Relaxed structures from a DFT study of interstitial Pt in Dy2O3 (Ia-3)

They can include metastable forms and reference structures, such as a clean host or a free molecule. Learned potentials proposed many of the starting structures, and made any amorphous part.

A periodic cell (Dy64O96Pt, charge +1, atomic moments summing to 1 μB), relaxed in r2SCAN:
161
Lattice="-10.5989 -10.5989 0 -10.5989 0 -10.5989 0 -10.5989 -10.5989" pbc="T T T"
Dy -15.892 -15.924 -21.148
O -12.089 -11.982 -20.156
O -14.849 -14.403 -19.802
O -17.27 -16.964 -19.673
Dy -12.897 -10.614 -18.553
Dy -13.592 -15.909 -18.525
Dy -15.897 -13.249 -18.188
Dy -10.584 -7.952 -18.218
O -17.271 -14.851 -17.385
O -14.525 -11.635 -17.391
O -9.23 -9.556 -17.395
O -16.939 -19.718 -17.263
O -14.856 -17.409 -17.256
O -11.643 -12.109 -17.271
O -12.079 -9.247 -16.961
O -19.688 -17.278 -16.942
O -14.406 -14.534 -16.93
Dy -13.261 -18.233 -15.889
Dy -21.179 -15.907 -15.896
Dy -15.901 -15.911 -15.89
Dy -10.621 -15.917 -15.89
Dy -18.54 -13.589 -15.891
Dy -13.258 -12.911 -15.894
Dy -15.889 -10.586 -15.891
Dy -10.615 -10.598 -15.897
Dy -7.955 -8.306 -15.891
O -14.415 -19.875 -14.854
O -9.164 -11.959 -14.854
O -17.397 -17.292 -14.845
O -12.117 -14.54 -14.848
O -14.395 -9.242 -14.834
O -11.653 -17.416 -14.521
O -16.943 -14.417 -14.521
O -14.868 -12.095 -14.527
O -9.562 -9.108 -14.52
O -11.647 -6.79 -14.52
O -14.534 -16.976 -14.39
O -19.815 -14.858 -14.395
O -9.275 -14.871 -14.406
O -11.989 -11.65 -14.399
O -6.679 -9.592 -14.406
Dy -15.909 -18.574 -13.588
Dy -10.629 -13.258 -13.579
Dy -12.964 -5.288 -13.291
Dy -18.204 -15.913 -13.248
Dy -12.918 -15.914 -13.245
Dy -13.592 -10.615 -13.24
Dy -8.3 -10.621 -13.238
Dy -2.978 -10.594 -13.222
Dy -10.595 -18.542 -12.896
Dy -15.903 -13.257 -12.909
Dy -10.605 -7.951 -12.904
Dy -5.305 -13.215 -12.685
O -11.967 -20.158 -12.103
O -9.219 -16.923 -12.089
O -14.532 -14.862 -12.095
O -17.273 -11.652 -12.097
O -11.973 -9.557 -12.09
O -9.232 -6.353 -12.088
O -11.656 -14.413 -11.964
O -20.159 -12.102 -11.971
O -9.562 -12.108 -11.96
O -6.692 -11.598 -12.009
O -14.854 -9.108 -11.954
O -4.245 -9.107 -11.968
O -6.349 -6.817 -11.959
O -11.665 -3.82 -11.991
O -12.128 -6.665 -11.673
O -12.082 -17.276 -11.64
O -17.397 -14.54 -11.643
O -14.407 -11.982 -11.639
O -3.782 -11.95 -11.586
O -9.105 -9.232 -11.64
O -6.788 -14.53 -11.534
Dy -7.945 -18.206 -10.589
Dy -10.599 -15.896 -10.592
Dy -13.251 -13.595 -10.602
Dy -18.558 -12.922 -10.612
Dy -7.967 -12.888 -10.55
Dy -15.899 -10.607 -10.599
Dy -10.606 -10.601 -10.598
Dy -5.299 -10.583 -10.57
Dy -13.245 -8.29 -10.594
Dy -2.631 -8.295 -10.606
Dy -7.963 -7.613 -10.599
Dy -10.621 -5.309 -10.619
Dy -5.3 -5.308 -10.608
Dy -13.232 -3.016 -10.574
Dy -10.595 -0.007 -10.598
O -12.094 -11.98 -9.552
O -17.386 -9.224 -9.566
O -3.789 -6.674 -9.581
O -9.113 -3.94 -9.565
O -9.113 -14.524 -9.538
O -6.804 -9.229 -9.546
O -14.393 -6.688 -9.525
O -9.55 -17.393 -9.229
O -14.849 -14.419 -9.224
O -16.956 -12.101 -9.25
O -6.341 -12.083 -9.195
O -11.641 -9.1 -9.226
O -1.036 -9.111 -9.233
O -9.562 -6.793 -9.222
O -11.968 -14.858 -9.1
O -9.227 -11.628 -9.08
O -14.524 -9.568 -9.103
O -3.906 -9.565 -9.114
O -6.663 -6.342 -9.076
O -11.975 -4.273 -9.104
O -9.233 -1.058 -9.114
Dy -5.288 -7.997 -8.36
Dy -10.589 -13.252 -8.29
Dy -15.892 -7.966 -8.279
Dy -10.611 -2.658 -8.305
Dy -18.234 -10.581 -7.98
Dy -12.902 -10.595 -7.959
Dy -8.32 -5.319 -7.961
Dy -2.954 -5.324 -7.982
Dy -8.287 -15.899 -7.939
Dy -7.609 -10.591 -7.93
Dy -5.308 -2.627 -7.666
Dy -10.608 -7.956 -7.603
O -14.522 -11.654 -6.809
O -9.227 -9.554 -6.779
O -4.115 -6.962 -6.775
O -11.981 -6.37 -6.788
O -1.344 -6.35 -6.796
O -9.552 -14.401 -6.662
O -11.605 -12.077 -6.682
O -6.652 -4.316 -6.722
O -9.595 -3.837 -6.699
O -6.339 -9.028 -6.649
O -3.768 -3.944 -6.359
O -6.867 -1.355 -6.412
O -6.796 -11.948 -6.328
O -12.094 -9.239 -6.34
O -9.1 -6.682 -6.34
Dy -5.396 -5.839 -5.513
Dy -13.134 -12.873 -5.306
Dy -10.585 -10.594 -5.291
Dy -8 -8.318 -5.276
Dy -2.578 -7.669 -5.288
Dy -8.081 -2.923 -5.34
Dy -5.333 -0.017 -5.324
Pt -5.123 -3.322 -4.893
O -1.474 -3.923 -4.27
O -9.1 -11.974 -4.247
O -6.879 -6.674 -4.19
O -9.57 -9.117 -3.907
O -3.978 -6.424 -3.881
O -4.237 -1.536 -3.867
O -11.96 -11.641 -3.799
O -6.678 -9.552 -3.79
O -6.704 -3.347 -3.647
Dy -10.585 -13.265 -2.985
Dy -5.314 -7.987 -2.934
Dy -8.292 -10.611 -2.636
Dy -7.64 -5.249 -2.594
O -6.349 -6.779 -1.357
O -3.932 -4.281 -1.448
O -9.102 -9.225 -1.039

A periodic cell (Dy64O96Pt, charge +3, atomic moments summing to 1 μB), relaxed in r2SCAN:
161
Lattice="-10.5989 -10.5989 0 -10.5989 0 -10.5989 0 -10.5989 -10.5989" pbc="T T T"
O -14.839 -14.424 -19.871
O -12.251 -12.042 -19.931
O -17.273 -16.937 -19.72
Dy -13.598 -16.125 -18.589
Pt -13.249 -13.248 -18.548
Dy -12.899 -10.372 -18.507
Dy -16.102 -13.288 -18.268
Dy -10.566 -7.915 -18.185
O -14.43 -11.848 -17.547
O -17.271 -14.896 -17.379
O -9.224 -9.56 -17.376
O -16.947 -19.695 -17.274
O -14.854 -17.395 -17.276
O -14.246 -14.455 -17.165
O -11.658 -12.072 -17.225
O -19.696 -17.271 -16.937
O -12.058 -9.181 -16.89
Dy -13.236 -18.231 -15.883
Dy -15.919 -15.935 -15.869
Dy -18.566 -13.599 -15.879
Dy -7.936 -8.286 -15.896
Dy -10.556 -10.554 -15.841
Dy -13.193 -12.893 -15.703
O -14.403 -19.816 -14.851
O -17.361 -17.245 -14.883
O -14.407 -9.247 -14.894
O -12.102 -14.538 -14.832
O -9.09 -11.959 -14.838
O -11.643 -17.4 -14.535
O -16.915 -14.405 -14.541
O -14.862 -12.089 -14.535
O -9.547 -9.083 -14.513
O -11.636 -6.786 -14.507
O -14.519 -16.932 -14.417
O -19.813 -14.852 -14.4
O -9.234 -14.861 -14.402
O -11.951 -11.643 -14.361
O -6.668 -9.531 -14.399
Dy -15.894 -18.547 -13.583
Dy -10.562 -13.257 -13.555
Dy -2.993 -10.588 -13.273
Dy -12.898 -5.322 -13.27
Dy -18.196 -15.888 -13.246
Dy -12.905 -15.908 -13.224
Dy -13.599 -10.576 -13.227
Dy -8.277 -10.578 -13.232
Dy -10.603 -18.549 -12.914
Dy -15.9 -13.249 -12.895
Dy -5.337 -13.239 -12.942
Dy -10.597 -7.939 -12.888
O -11.979 -20.164 -12.08
O -9.23 -16.966 -12.098
O -14.528 -14.852 -12.101
O -17.283 -11.645 -12.097
O -6.664 -11.636 -12.095
O -11.972 -9.539 -12.107
O -9.24 -6.293 -12.064
O -11.636 -14.411 -11.967
O -20.181 -12.092 -11.957
O -9.549 -12.081 -11.972
O -14.861 -9.112 -11.99
O -4.255 -9.097 -11.963
O -6.359 -6.79 -11.98
O -11.635 -3.809 -11.962
O -17.401 -14.519 -11.651
O -6.808 -14.537 -11.659
O -14.406 -11.97 -11.656
O -3.796 -11.959 -11.665
O -12.094 -17.28 -11.646
O -9.106 -9.206 -11.64
O -12.09 -6.651 -11.603
Dy -13.304 -3.005 -10.794
Dy -7.963 -18.211 -10.601
Dy -15.893 -15.89 -10.595
Dy -10.601 -15.898 -10.596
Dy -13.243 -13.586 -10.596
Dy -18.53 -12.898 -10.618
Dy -7.974 -12.913 -10.618
Dy -15.899 -10.609 -10.598
Dy -10.602 -10.598 -10.594
Dy -5.307 -10.583 -10.605
Dy -13.25 -8.321 -10.614
Dy -2.662 -8.265 -10.614
Dy -7.944 -7.601 -10.596
Dy -10.558 -5.311 -10.62
O -9.099 -14.53 -9.554
O -12.096 -11.968 -9.556
O -17.4 -9.226 -9.56
O -6.796 -9.224 -9.556
O -14.439 -6.716 -9.607
O -3.811 -6.664 -9.558
O -9.116 -3.913 -9.529
O -6.373 -12.099 -9.252
O -9.551 -17.401 -9.223
O -14.852 -14.396 -9.23
O -16.957 -12.095 -9.229
O -11.65 -9.1 -9.229
O -1.044 -9.101 -9.221
O -9.566 -6.776 -9.224
O -11.968 -14.853 -9.105
O -9.231 -11.642 -9.112
O -14.533 -9.563 -9.11
O -3.934 -9.526 -9.075
O -6.679 -6.337 -9.105
O -9.226 -1.002 -9.118
O -12.067 -4.05 -8.95
Dy -10.6 -13.247 -8.29
Dy -15.931 -7.983 -8.313
Dy -5.311 -7.92 -8.286
Dy -10.395 -2.61 -8.229
Dy -8.306 -15.909 -7.958
Dy -7.629 -10.581 -7.967
Dy -2.987 -5.291 -7.951
Dy -18.191 -10.588 -7.94
Dy -12.911 -10.606 -7.947
Dy -8.269 -5.317 -7.931
Dy -10.587 -7.977 -7.613
Dy -5.298 -2.651 -7.609
O -14.529 -11.644 -6.793
O -9.219 -9.561 -6.793
O -11.964 -6.371 -6.823
O -1.365 -6.335 -6.788
O -6.667 -4.255 -6.786
O -9.54 -14.402 -6.669
O -11.645 -12.1 -6.668
O -6.332 -9.122 -6.674
O -4.249 -6.797 -6.669
O -9.525 -3.799 -6.646
O -6.782 -11.984 -6.369
O -12.087 -9.233 -6.341
O -9.102 -6.674 -6.343
O -3.802 -3.929 -6.343
O -6.799 -1.367 -6.345
Dy -10.598 -15.888 -5.3
Dy -13.254 -12.91 -5.302
Dy -15.896 -10.599 -5.303
Dy -10.604 -10.607 -5.303
Dy -5.34 -10.586 -5.278
Dy -7.954 -8.297 -5.303
Dy -2.648 -7.577 -5.285
Dy -10.591 -5.315 -5.293
Dy -5.296 -5.3 -5.304
Dy -7.924 -2.985 -5.28
O -6.792 -6.692 -4.258
O -9.096 -11.978 -4.247
O -1.492 -3.928 -4.243
O -9.54 -9.108 -3.918
O -6.349 -3.817 -3.926
O -4.263 -1.487 -3.931
O -11.969 -11.644 -3.797
O -6.658 -9.605 -3.835
O -3.926 -6.359 -3.792
Dy -10.597 -13.247 -3.003
Dy -5.301 -7.959 -3.01
Dy -8.301 -10.609 -2.653
Dy -7.621 -5.319 -2.666
O -3.947 -4.255 -1.537
O -6.351 -6.815 -1.386
O -9.136 -9.252 -1.016
Dy -5.342 -5.343 -0.057
Dy -10.578 -10.562 -0.029

A periodic cell (Dy32O48Pt, charge +2), relaxed in r2SCAN with forces of up to 0.16 eV/Å left:
81
Lattice="0 0 -10.5989 0 10.5989 0 10.5989 0 0" pbc="T T T"
O 1.451 6.702 -9.653
O 3.799 1.391 -9.567
O 6.781 3.923 -9.596
O 9.059 9.251 -9.612
O 9.532 1.526 -9.262
O 6.334 6.792 -9.276
O 4.238 9.114 -9.259
O 1.03 3.826 -9.22
O 9.216 6.383 -9.158
O 6.635 1.062 -9.146
O 3.917 4.282 -9.134
O 1.352 9.58 -9.147
Dy 10.568 7.989 -8.352
Dy 5.283 2.675 -8.291
Dy 7.68 5.278 -8.074
Dy 2.282 5.356 -8.124
Dy 2.98 0.004 -8.006
Dy 8.25 0.012 -8.012
Dy 10.577 2.609 -7.688
Dy 5.297 7.981 -7.677
O 6.649 9.56 -6.858
O 1.331 1.035 -6.84
O 9.317 4.251 -6.827
O 3.872 6.394 -6.833
O 4.261 1.477 -6.7
O 6.448 3.83 -6.681
O 1.008 6.841 -6.715
O 9.543 9.133 -6.735
O 6.951 6.748 -6.533
O 9.081 1.366 -6.407
O 3.782 9.243 -6.388
O 1.771 3.972 -6.343
Pt 3.234 5.048 -5.375
Dy 2.524 7.749 -5.36
Dy 7.976 8.351 -5.369
Dy 10.537 0.002 -5.331
Dy 2.605 2.092 -5.311
Dy 8.005 2.919 -5.307
Dy 5.844 5.426 -5.322
Dy 10.551 5.363 -5.292
Dy 5.306 10.59 -5.347
O 6.777 1.354 -4.278
O 9.014 6.65 -4.31
O 1.431 9.267 -4.268
O 4.193 6.442 -4.132
O 9.571 3.814 -3.96
O 6.282 9.015 -4.002
O 0.97 1.435 -3.942
O 3.232 3.706 -3.91
O 9.167 9.567 -3.85
O 3.922 0.987 -3.831
O 6.672 4.185 -3.776
O 1.293 6.444 -3.762
Dy 5.234 2.62 -2.974
Dy 10.525 7.992 -2.978
Dy 7.567 10.595 -2.683
Dy 2.27 -0.001 -2.65
Dy 8.297 5.28 -2.63
Dy 2.818 5.342 -2.475
Dy 10.584 2.635 -2.33
Dy 5.295 7.957 -2.325
O 6.649 6.346 -1.559
O 9.18 1.034 -1.538
O 3.903 9.548 -1.536
O 6.289 1.493 -1.421
O 4.218 3.814 -1.362
O 1.294 4.238 -1.435
O 9.511 6.788 -1.399
O 1.007 9.117 -1.399
O 1.473 1.374 -1.062
O 9.072 3.911 -1.061
O 3.809 6.717 -1.062
O 6.715 9.201 -1.114
Dy 5.261 0.015 -0.029
Dy 10.566 0.011 -0.039
Dy 7.906 2.299 -0.046
Dy 2.631 2.973 -0.004
Dy 5.299 5.297 -0.037
Dy 10.534 5.294 -0.016
Dy 7.914 7.627 -0.041
Dy 2.624 8.328 -0.037

A periodic cell (Dy32O48Pt, charge -2), relaxed in r2SCAN:
81
Lattice="0 0 -10.5989 0 10.5989 0 10.5989 0 0" pbc="T T T"
Dy 5.255 0.046 -10.597
Dy 7.872 2.356 -10.58
Dy 2.595 2.989 -10.548
Dy 5.072 5.472 -10.372
Dy 2.748 8.198 -10.443
O 1.236 6.726 -9.662
O 8.957 9.337 -9.658
O 3.744 1.379 -9.549
O 6.713 3.966 -9.499
O 9.502 1.567 -9.223
O 0.997 3.864 -9.208
O 9.131 6.311 -9.188
O 6.453 6.835 -9.169
O 4.314 9.313 -9.164
O 1.35 9.627 -9.155
O 6.617 1.094 -9.115
O 3.783 6.759 -9.102
O 3.82 4.109 -8.994
Dy 10.43 8.049 -8.639
Dy 5.252 2.645 -8.26
Dy 2.355 5.483 -8.035
Dy 8.199 0.056 -7.948
Dy 7.609 5.309 -7.925
Dy 2.958 10.597 -7.932
Dy 5.104 7.821 -7.684
Dy 10.59 2.692 -7.592
O 1.334 1.063 -6.786
O 9.403 9.198 -6.772
O 6.617 9.583 -6.795
O 9.207 4.237 -6.728
O 4.215 1.48 -6.645
O 6.331 3.761 -6.64
O 3.815 6.26 -6.52
O 9.082 1.381 -6.324
O 1.469 3.93 -6.292
O 6.71 6.64 -6.339
O 3.771 9.21 -6.304
Pt 0.418 7.532 -6.237
Dy 7.887 8.258 -5.35
Dy 2.616 2.293 -5.28
Dy 7.905 2.957 -5.274
Dy 5.28 5.241 -5.257
Dy 5.275 10.57 -5.313
Dy 10.594 10.555 -5.327
Dy 0 5.148 -5.16
Dy 2.797 7.635 -5.093
O 6.745 1.352 -4.241
O 3.773 3.871 -4.21
O 8.982 6.62 -4.184
O 1.511 9.258 -4.144
O 0.99 1.492 -3.921
O 9.459 3.754 -3.863
O 6.309 9.079 -3.938
O 3.89 1.02 -3.765
O 6.621 4.189 -3.751
O 4.347 6.7 -3.838
O 9.187 9.542 -3.845
O 1.359 6.307 -3.663
Dy 10.561 7.929 -2.975
Dy 5.242 2.632 -2.935
Dy 7.579 10.589 -2.663
Dy 2.981 5.246 -2.6
Dy 8.171 5.292 -2.602
Dy 2.273 10.586 -2.576
Dy 10.546 2.628 -2.294
Dy 5.27 7.948 -2.28
O 9.171 1.055 -1.504
O 1.316 4.211 -1.492
O 6.336 1.509 -1.375
O 6.576 6.35 -1.425
O 9.47 6.787 -1.383
O 0.94 9.117 -1.35
O 3.889 9.548 -1.447
O 4.201 3.797 -1.283
O 3.733 6.699 -1.171
O 9.029 3.911 -1.05
O 6.743 9.25 -1.073
O 1.444 1.391 -1.027
Dy 10.565 0.048 -0.032
Dy 10.519 5.272 -0.027
Dy 7.856 7.604 -0.04

A periodic cell (Dy32O48Pt, charge +1, atomic moments summing to 1 μB), relaxed in r2SCAN with forces of up to 0.21 eV/Å left:
81
Lattice="0 0 -10.5989 0 10.5989 0 10.5989 0 0" pbc="T T T"
Dy 10.592 5.297 -10.591
Dy 7.916 7.656 -10.582
Dy 8.011 2.315 -10.546
O 3.89 1.335 -9.599
O 6.804 3.945 -9.562
O 1.504 6.654 -9.565
O 9.163 9.216 -9.574
O 9.675 1.469 -9.227
O 1.06 3.801 -9.222
O 6.34 6.771 -9.218
O 4.263 9.047 -9.239
O 3.918 4.271 -9.12
O 9.224 6.353 -9.115
O 1.407 9.525 -9.107
O 6.965 1.384 -8.644
Pt 5.718 10.406 -8.61
Dy 0.028 7.912 -8.305
Dy 5.274 2.748 -8.205
Dy 7.639 5.295 -7.961
Dy 2.301 5.284 -7.949
Dy 2.965 10.58 -7.911
Dy 8.515 10.585 -7.91
Dy 0.044 2.658 -7.587
Dy 5.304 7.824 -7.566
O 1.393 1.031 -6.779
O 9.246 4.246 -6.8
O 3.926 6.284 -6.776
O 6.74 9.529 -6.821
O 6.36 3.84 -6.65
O 1.053 6.767 -6.676
O 4.214 1.546 -6.615
O 9.627 9.068 -6.648
O 9.197 1.373 -6.294
O 1.516 3.917 -6.326
O 6.806 6.657 -6.334
O 3.805 9.199 -6.328
Dy 5.291 0.006 -5.29
Dy 2.647 2.32 -5.263
Dy 7.979 2.979 -5.318
Dy 0.007 5.282 -5.293
Dy 5.318 5.279 -5.277
Dy 2.643 7.574 -5.294
Dy 7.996 8.253 -5.301
Dy 0.039 10.581 -5.276
O 6.811 1.364 -4.276
O 1.491 9.184 -4.263
O 3.828 3.911 -4.24
O 9.106 6.65 -4.245
O 6.373 9.088 -3.983
O 1.052 1.477 -3.913
O 9.57 3.784 -3.915
O 4.25 6.757 -3.945
O 6.705 4.256 -3.806
O 1.373 6.313 -3.794
O 9.254 9.525 -3.8
O 3.967 1.011 -3.736
Dy 5.335 2.684 -3.02
Dy 0.005 7.907 -2.977
Dy 7.676 0.007 -2.699
Dy 2.262 10.561 -2.701
Dy 2.99 5.274 -2.644
Dy 8.311 5.279 -2.629
Dy 5.328 7.868 -2.382
Dy 0.015 2.638 -2.299
O 3.849 9.399 -1.663
O 9.26 1.032 -1.486
O 1.381 4.236 -1.479
O 6.693 6.338 -1.495
O 6.425 1.562 -1.384
O 4.269 3.767 -1.377
O 9.536 6.793 -1.354
O 1.058 9.059 -1.374
O 3.818 6.632 -1.062
O 6.74 9.264 -1.144
O 1.558 1.342 -1.049
O 9.12 3.901 -1.017
Dy 5.108 0.081 -0.533
Dy 2.654 2.999 -0.01
Dy 5.318 5.281 -0.014
Dy 2.65 8.233 -0.02
Dy 0.048 10.573 -0.022

A periodic cell (Dy32O48Pt, charge +4), relaxed in HSE06 with forces of up to 0.13 eV/Å left:
81
Lattice="0 0 -10.5989 0 10.5989 0 10.5989 0 0" pbc="T T T"
O 3.81 1.379 -9.57
O 6.775 3.934 -9.617
O 1.506 6.664 -9.535
O 4.214 9.079 -9.27
O 8.906 9.142 -9.309
O 9.539 1.491 -9.235
O 1.06 3.788 -9.227
O 6.605 6.995 -9.156
O 6.647 1.089 -9.09
O 3.942 4.297 -9.129
O 1.369 9.605 -9.14
O 9.158 6.589 -8.904
Dy 5.255 2.665 -8.306
Dy 0.251 7.972 -8.246
Dy 2.995 0.033 -7.976
Dy 7.668 5.053 -7.983
Pt 7.959 7.942 -7.956
Dy 8.25 0.234 -7.928
Dy 2.324 5.254 -7.936
Dy 5.066 7.915 -7.667
Dy 0.064 2.62 -7.606
O 6.759 9.296 -7.008
O 1.377 0.99 -6.783
O 9.271 4.198 -6.822
O 3.95 6.281 -6.771
O 9.311 8.89 -6.756
O 4.258 1.499 -6.685
O 6.378 3.796 -6.677
O 7.009 6.744 -6.602
O 1.104 6.807 -6.643
O 3.812 9.222 -6.376
O 9.141 1.355 -6.294
O 1.507 3.908 -6.342
Dy 5.245 0.026 -5.28
Dy 2.651 2.297 -5.304
Dy 7.979 2.982 -5.267
Dy 5.284 5.228 -5.273
Dy 0.019 5.282 -5.295
Dy 2.681 7.595 -5.253
Dy 0.041 0.021 -5.244
Dy 7.93 8.232 -5.063
O 6.786 1.361 -4.309
O 3.831 3.921 -4.283
O 1.514 9.215 -4.255
O 9.094 6.631 -4.212
O 1.033 1.47 -3.933
O 9.573 3.794 -3.92
O 4.312 6.77 -3.94
O 6.297 9.128 -3.947
O 3.936 1.017 -3.829
O 6.688 4.242 -3.799
O 1.396 6.329 -3.809
O 9.239 9.524 -3.81
Dy 5.306 2.636 -3.004
Dy 0.047 7.922 -2.991
Dy 7.61 0.045 -2.678
Dy 3.006 5.292 -2.664
Dy 8.308 5.242 -2.635
Dy 2.314 10.595 -2.648
Dy 0.013 2.652 -2.31
Dy 5.271 7.963 -2.321
O 9.23 1.045 -1.513
O 1.383 4.269 -1.484
O 6.679 6.363 -1.502
O 3.924 9.556 -1.504
O 6.344 1.493 -1.394
O 4.285 3.816 -1.38
O 9.62 6.758 -1.365
O 1.006 9.117 -1.373
O 3.804 6.672 -1.058
O 6.823 9.256 -1.101
O 1.486 1.366 -1.03
O 9.132 3.926 -1.003
Dy 7.987 7.654 -0.249
Dy 5.276 5.266 -0.07
Dy 2.636 8.291 -0.06
Dy 5.299 0.007 -0.017
Dy 0.035 0.057 -0.038
Dy 7.937 2.306 -0.046
Dy 2.668 2.991 -0.009
Dy 0.075 5.261 -0.035

A periodic cell (Dy32O48Pt, charge +3, net moment 1 μB), relaxed in HSE06 with forces of up to 0.14 eV/Å left:
81
Lattice="0 0 -10.5989 0 10.5989 0 10.5989 0 0" pbc="T T T"
Dy 2.634 2.982 -10.593
O 3.788 1.368 -9.561
O 6.741 3.882 -9.612
O 1.479 6.673 -9.521
O 6.364 6.786 -9.268
O 4.201 9.085 -9.253
O 8.912 9.139 -9.312
O 9.536 1.494 -9.222
O 1.026 3.805 -9.221
O 6.644 1.058 -9.074
O 3.91 4.267 -9.123
O 1.355 9.594 -9.123
O 9.114 6.56 -8.927
Dy 5.239 2.642 -8.299
Dy 0.191 7.989 -8.221
Dy 2.975 0.022 -7.957
Dy 7.599 5.069 -7.997
Dy 8.278 0.214 -7.895
Dy 2.304 5.259 -7.935
Pt 7.939 7.941 -7.946
Dy 5.087 7.892 -7.671
Dy 0.039 2.64 -7.593
O 6.764 9.322 -6.965
O 1.369 1.016 -6.769
O 9.233 4.224 -6.818
O 3.924 6.287 -6.769
O 4.253 1.477 -6.672
O 6.341 3.788 -6.67
O 6.965 6.742 -6.58
O 1.078 6.796 -6.639
O 9.514 9.095 -6.624
O 3.8 9.208 -6.371
O 9.136 1.4 -6.28
O 1.491 3.915 -6.331
Dy 2.645 2.301 -5.299
Dy 7.952 2.989 -5.264
Dy 5.278 5.252 -5.277
Dy 10.596 5.285 -5.292
Dy 2.655 7.598 -5.253
Dy 5.251 10.597 -5.285
Dy 0.018 0.018 -5.242
Dy 7.979 8.284 -5.104
O 6.777 1.35 -4.298
O 3.829 3.926 -4.285
O 9.085 6.646 -4.218
O 1.507 9.22 -4.23
O 1.054 1.5 -3.904
O 9.552 3.799 -3.915
O 4.275 6.768 -3.938
O 6.316 9.107 -3.943
O 3.938 1.004 -3.828
O 6.665 4.245 -3.797
O 1.366 6.328 -3.8
O 9.236 9.537 -3.75
Dy 5.295 2.632 -2.994
Dy 0.03 7.927 -2.963
Dy 7.59 0.029 -2.657
Dy 2.975 5.284 -2.658
Dy 8.287 5.253 -2.637
Dy 2.304 10.597 -2.634
Dy 10.583 2.651 -2.299
Dy 5.249 7.953 -2.33
O 9.212 1.037 -1.496
O 1.341 4.278 -1.465
O 6.642 6.344 -1.543
O 3.913 9.553 -1.493
O 6.325 1.483 -1.379
O 4.225 3.782 -1.389
O 9.562 6.774 -1.35
O 1.004 9.113 -1.355
O 3.772 6.661 -1.063
O 6.792 9.236 -1.076
O 1.45 1.356 -1.008
O 9.101 3.932 -0.996
Dy 7.898 7.597 -0.19
Dy 5.26 5.265 -0.051
Dy 0.001 0.03 -0.017
Dy 7.925 2.293 -0.029
Dy 0.028 5.284 -0.008
Dy 2.624 8.282 -0.04
Dy 5.282 10.596 -0.001

A periodic cell (Dy32O48Pt, charge +2), relaxed in HSE06 with forces of up to 0.14 eV/Å left:
81
Lattice="0 0 -10.5989 0 10.5989 0 10.5989 0 0" pbc="T T T"
Dy 2.598 2.969 -10.586
Dy 10.593 5.317 -10.582
Dy 5.291 10.589 -10.59
O 3.785 1.356 -9.562
O 6.725 3.843 -9.631
O 1.467 6.684 -9.51
O 6.144 6.644 -9.354
O 4.202 9.098 -9.254
O 8.928 9.133 -9.31
O 9.56 1.487 -9.215
O 1.001 3.827 -9.215
O 6.67 1.031 -9.062
O 3.885 4.222 -9.13
O 1.353 9.588 -9.119
O 9.076 6.541 -8.946
Dy 5.247 2.62 -8.306
Dy 0.148 8.02 -8.176
Dy 7.543 5.094 -8.03
Dy 2.971 0.01 -7.95
Dy 8.336 0.186 -7.863
Dy 2.307 5.272 -7.942
Pt 7.94 7.942 -7.945
Dy 5.129 7.862 -7.716
Dy 0.032 2.662 -7.585
O 6.799 9.34 -6.948
O 1.394 1.06 -6.762
O 9.208 4.251 -6.829
O 3.925 6.293 -6.773
O 4.279 1.454 -6.676
O 6.318 3.795 -6.676
O 6.949 6.747 -6.583
O 1.075 6.782 -6.638
O 9.734 9.235 -6.535
O 3.812 9.197 -6.381
O 9.152 1.439 -6.262
O 1.494 3.927 -6.33
Dy 2.68 2.313 -5.306
Dy 7.943 3.009 -5.278
Dy 5.299 5.289 -5.281
Dy 10.586 5.29 -5.301
Dy 2.645 7.617 -5.267
Dy 5.285 10.563 -5.308
Dy 0.053 0.081 -5.194
Dy 8.069 8.331 -5.165
O 6.798 1.34 -4.304
O 3.855 3.938 -4.31
O 9.094 6.665 -4.229
O 1.538 9.243 -4.19
O 6.36 9.079 -3.955
O 1.133 1.58 -3.856
O 9.548 3.8 -3.913
O 4.25 6.776 -3.947
O 3.97 0.982 -3.844
O 6.669 4.25 -3.797
O 1.353 6.335 -3.804
O 9.26 9.56 -3.72
Dy 5.299 2.617 -3.014
Dy 0.031 7.94 -2.947
Dy 7.587 0.008 -2.652
Dy 2.95 5.26 -2.679
Dy 2.329 0.024 -2.614
Dy 8.292 5.273 -2.643
Dy 10.579 2.664 -2.279
Dy 5.247 7.942 -2.345
O 6.618 6.32 -1.573
O 9.209 1.034 -1.496
O 3.925 9.547 -1.489
O 6.33 1.481 -1.379
O 4.146 3.702 -1.438
O 1.309 4.3 -1.45
O 9.518 6.802 -1.338
O 1.03 9.106 -1.346
O 3.741 6.638 -1.102
O 6.782 9.218 -1.065
O 1.424 1.344 -0.982
O 9.079 3.943 -0.989
Dy 5.224 5.202 -0.099
Dy 7.809 7.553 -0.132
Dy 7.936 2.272 -0.014
Dy 2.634 8.264 -0.026
Dy 10.578 10.593 -0.013
